Computed values

compound; space group; case; theory; remark; result; measured
EuMg₅; No. 191; -; HSE06 hybrid DFT; without LO-TO splitting; highest phonon wavenumber at q = 0 (without LO–TO splitting) 282 cm⁻¹; -
Ba₂HfO₄; No. 139; -; HSE06 hybrid DFT; -; volume per atom 16.7 A^3/atom; -
La₃RhSe₂; No. 139; -; HSE06 hybrid DFT; -; K_0 65 GPa; -
GaNF; No. 12; -; rVV10; doubtful; harmonic mean of the directional hole effective masses 2.324 m_e; -
ScCuP₂Se₆; No. 163; -; MACE-MPA-0+D3(BJ) (machine-learned potential); -; lowest optical-branch frequency at the BZ center (negative for an imaginary mode) -45.33 cm⁻¹; -
In₃GaSb₄; No. 121; uniaxial ε_[110] = +2%, ε_⊥ = 0; r2SCAN meta-GGA; -; "mean nearest-neighbour distance 2.753 angstrom; minimum distance from Sb to its nearest neighbors 2.691 angstrom; maximum first-shell bond length around antimony 2.870 angstrom"; -
PbMg7S6Se2; P3m1; -; r2SCAN meta-GGA; -; "D_calc 3.047 g/cc; mean nearest-neighbour distance 2.493 angstrom; cell length a 4.078 angstrom; cell length c 27.53 angstrom; average Pb-site bond length (4 nearest neighbors) 2.831 angstrom"; -
CaAuCd₃; No. 107; -; SOGGA; -; volume per atom 23.0 A^3/atom; -
Cr₈Ru; No. 139; biaxial ε_∥ = +3%, (001) plane; r2SCAN meta-GGA; -; volume per atom 12.0 A^3/atom; -
Sn₂Ge₃Si₃; No. 38; -; SevenNet-l3i5 (machine-learned potential); -; "G_H 26.20 GPa; Young's modulus (Voigt–Reuss–Hill average) 68.30 GPa; VRH Poisson's ratio 0.303; empirical-model Hv 3.956 GPa; polycrystalline longitudinal sound velocity 4.562 km s⁻¹; shear sound speed (polycrystalline) 2.424 km s⁻¹"; -
ScTi₃P₂; No. 107; -; MS-PBEl; -; mean density of states in a window of roughly ±0.2 eV centred on E_F 0.762 states/eV per atom; -
Cu₃MnSe₂S₂; No. 35; -; optB88-vdW; -; volume per atom 20.6 A^3/atom; -
Sn₄Se₃Te; -; two-dimensional (2D) nanosheet; HSE06 hybrid DFT; doubtful; electron effective mass 0.16 m_e; -
V₂CuSi; No. 40; -; DFT (PBEsol); -; formation energy per atom -0.17 eV/atom; -
HfFeAl₅; No. 123; pressure: 5 GPa; PET-OMAD-S (machine-learned potential); -; volume per atom 15.1 A^3/atom; -
Ba4AlInSn2Bi2; Pm; -; PET-OMAD-S (machine-learned potential); -; K_0 25 GPa; -
W₂Ta₂C₃; No. 12; -; BLYP; -; computed E_g 0.00 eV; -
AlB2-type CrB₂; -; -; DFT (PBEsol); -; "mean density of states in a window of roughly ±0.4 eV centred on E_F 0.681 states/eV per atom; maximum site-projected spin moment 1.127 μ_B"; ordered moment 0.5 μB (hexagonal C32 (AlB2-type), single crystal, for Cr, neutron scattering)
As₂SeSBr₂; No. 6; -; HSE06+D3; -; computed E_g 1.70 eV; -
Ge₃ZrO₈; No. 111; -; evGW@r2SCAN; -; computed smallest valence-to-conduction band gap at the same k-point 4.209 eV; -
LaCe₂In₂; No. 44; -; r2SCAN meta-GGA; -; magnetization M 0.38 μ_B/atom; -
KBa₂BiO₅; No. 71; -; MACE-MPA-0 (machine-learned potential); -; formation energy per atom -1.99 eV/atom; -
MoCo5Al2; R-3m; -; HISS; doubtful: the run may have ended in a false, metastable or unconverged electronic or spin state; volume per atom 13.3 A^3/atom; -
ZrTeSe₄; No. 12; biaxial ε_∥ = +1.5%, (100) plane; v2-sregTM; -; computed smallest valence-to-conduction band gap at the same k-point 0.710 eV; -